calcium iron antimonide CaFe4Sb12 (space group Im-3, cubic), ferromagnetic by WC => total magnetic moment per atom 0.11 μ_B/atom
FePd2Ni intermetallic (space group I4/mmm, tetragonal) by DFT (PBEsol) => total magnetic moment per atom 1.07 μ_B/atom
NbCo2 intermetallic (space group P6_3/mmc, hexagonal), uniaxial strain ∥ [0001]: -1% by AM05 => total magnetic moment per atom 0.27 μ_B/atom
BaPbUCoO6 (space group P4/nmm, tetragonal) by DFT (PBEsol) (remark: doubtful) => total magnetic moment per atom 0.29 μ_B/atom
Rh2CoSn (space group I4/mmm) by DFT-LDA => total magnetic moment per atom 0.52 μ_B/atom [experiment: saturation moment per atom 0.61 μB]
chromium chloride CrCl6 (space group P-31m, trigonal) by r2SCAN+SOC => total magnetic moment per atom 0.00 μ_B/atom
calcium iron chloride CaFeCl5 (space group C2/c, monoclinic) by HISS (remark: not the ground state) => total magnetic moment per atom 0.71 μ_B/atom
Ni3Zn intermetallic (space group I4/mmm, tetragonal) by BEEF-vdW => total magnetic moment per atom 0.24 μ_B/atom
cadmium rhodium fluoride CdRhF6 (space group R-3, rhombohedral) by r2SCAN meta-GGA => total magnetic moment per atom 0.12 μ_B/atom
TaFe4Hg (space group F-43m) by HISS => total magnetic moment per atom 1.64 μ_B/atom
vanadium platinum sulfide VPtS4 (space group P-3m1, trigonal) by DFT-LDA => total magnetic moment per atom 0.17 μ_B/atom
hafnium manganese nitride Hf2Mn2N (space group Cmmm, orthorhombic) by optB86b-vdW => total magnetic moment per atom 0.80 μ_B/atom
FeCo2Pt5 intermetallic (space group Cmmm, orthorhombic) by SOGGA => total magnetic moment per atom 1.07 μ_B/atom
lead molybdenum fluoride PbMoF6 (space group R-3m, rhombohedral) by DFT-LDA => total magnetic moment per atom 0.25 μ_B/atom
Rh4Ni intermetallic (space group R-3m, rhombohedral) by DFT (PBEsol) => total magnetic moment per atom 0.14 μ_B/atom
CsRbIrCl4Br2 (space group I-4m2, tetragonal), +1.2% (001) biaxial strain by optB88-vdW (remark: doubtful: the smearing may have much effect on the result) => total magnetic moment per atom 0.00 μ_B/atom
MnCo (space group P4/mmm) by rSCAN (remark: not the ground state) => total magnetic moment per atom 2.54 μ_B/atom
ruthenium gallium hydride RuGaH6 (space group R-3, rhombohedral) by DFT (PBEsol) => total magnetic moment per atom 0.11 μ_B/atom
MgCdCo2Ni2In2 (space group P-4m2, tetragonal) by MS-PBEl => total magnetic moment per atom 0.34 μ_B/atom
lutetium chromium aluminum oxide LuCr2AlO6 (space group R3, rhombohedral), lattice parameters set to ScCr2AlO6 values by PBEsol+U => total magnetic moment per atom 0.60 μ_B/atom
CoNi2Cu5 intermetallic (space group C2/m, monoclinic) by AM05 => total magnetic moment per atom 0.29 μ_B/atom
Pt2Co5Ni3 intermetallic (space group P3m1, trigonal), at p = 5 GPa by DFT (PBEsol) => total magnetic moment per atom 1.12 μ_B/atom
CoPd3Pt3 intermetallic (space group R3m, rhombohedral), lattice parameters set to CoPd3Ni3 values by r2SCAN meta-GGA => total magnetic moment per atom 0.44 μ_B/atom
Ce2AgAuGe2 (space group P3m1) by PBEsol+SOC => total magnetic moment per atom 0.31 μ_B/atom